hexagonal ordered Sc0.75Al0.25N (P-6m2) was studied in HSE06, where its computed VBM–CBM gap equals 2.22 eV.
monoclinic ZnCa5O6 (P2/m) was studied in rigid-ion Morse (force field), where its volume per atom equals 12.9 Å³/atom.
Measurements on unstrained BiTe (P-3m1) find a volume of 33.89 Å³/atom (diffraction). Within PET-OMat-S+D3(BJ) (machine-learned potential), trigonal bismuth monotelluride (P-3m1) (-1.5% biaxial strain in the (0001) plane) is found to have a volume per atom of 33.5 Å³/atom.
monoclinic ordered In0.375Ga0.625Te0.125Se0.875 (Cm) was studied in PBE+D3(BJ), where its volume per atom equals 27.0 Å³/atom.
Within LDA, orthorhombic Sn2HfGeO8 (Cmm2) (-3% uniaxial strain along [100]) is found to have an electron effective mass of 0.29 m₀.
rhombohedral Al8BC5 (R-3m) (-1.6% uniaxial strain along [0001]) was studied in PET-OMat-S (machine-learned potential), where its volume per atom equals 11.9 Å³/atom.
rhombohedral Fe4NiMgO8 (R3m) (+2.25% shear strain between [11-20] and [0001]) was studied in PBE (remark: doubtful), where its electronic DOS in a window of about ±0.4 eV centered on the Fermi energy equals 0.457 states/eV per atom and its strain energy per atom equals 0.825 meV/atom.
Within PBEsol, tetragonal IrRu (P4/mmm) is found to have a volume per atom of 13.7 Å³/atom.
Pd3Ge (Pm-3m) was studied in PBE, where its Fermi-surface average of v_F equals 2.503 10⁵ m/s.
Within PBEsol, cubic CoTi (Pm-3m) (at 8 GPa) (remark: doubtful) is found to have a magnetization M of 0.30 μB/atom.
rhombohedral ordered LiTa0.5Nb0.5O3 (R-3) (at 5 GPa) was studied in HSE06@PBE, where its computed direct gap E_g,dir equals 4.919 eV.
cubic ordered Sr0.5Ba0.5ZrO3 (Fm-3m) was studied in rigid-ion Morse (force field), where its arithmetic mean of the Voigt and Reuss shear moduli equals 102.8 GPa, its E_Hill equals 259.2 GPa, its C11 equals 387.6 GPa, its C12 equals 77.61 GPa, its C44 equals 77.60 GPa and its isotropic Poisson ratio (VRH) equals 0.261.
Within PBE, monoclinic PbAg2GeS4 (C2/m) is found to have a calculated density of 6.368 g cm⁻³, an average nearest-neighbor distance of 2.679 Å, an a-axis length of 12.69 Å, a b of 3.850 Å, a c-axis length of 6.772 Å and an angle β between the conventional lattice vectors a and c of 100.4 deg.
Within PBE, zinc-blende AlP (F-43m) (+1.2% biaxial strain in the (110) plane) is found to have a strain energy per atom of 3.139 meV/atom and a direction-averaged in-plane stress σ_ip (positive for tension) of 2.026 GPa.
titanium dioxide(B) (C2/m) was studied in LDA, where its shortest Ti–neighbor distance in the first coordination shell equals 1.758 Å and its maximum first-shell bond length around titanium equals 2.102 Å.
Within LDA, Hf3WO8 (P1) (remark: doubtful: it includes the strain energy of another functional's geometry) is found to have a formation enthalpy of -3.43 eV/atom.